LDA run on PdCoSi2 (Pmmn) finished: electronic density of states near the Fermi level (within about 0.4 eV) = 0.443 states/eV per atom, spin polarisation near the Fermi level = -17.17 %, largest atomic spin magnetic moment = 0.288 μ_B
r2SCAN run on PdCuSnBi (P3m1) finished: electronic density of states near the Fermi level (within about 0.4 eV) = 0.379 states/eV per atom
WC run on FeB (iron monoboride) (Pnma) finished: electronic density of states near the Fermi level (within about 0.4 eV) = 0.781 states/eV per atom, spin polarisation near the Fermi level = -65.12 %, largest atomic spin magnetic moment = 1.168 μ_B; vs expt.: ordered moment 1.1 μB (for Fe, 4 K, magnetisation)
LDA run on Ag2CuIn (Pmm2) finished: electronic density of states near the Fermi level (within about 0.4 eV) = 0.296 states/eV per atom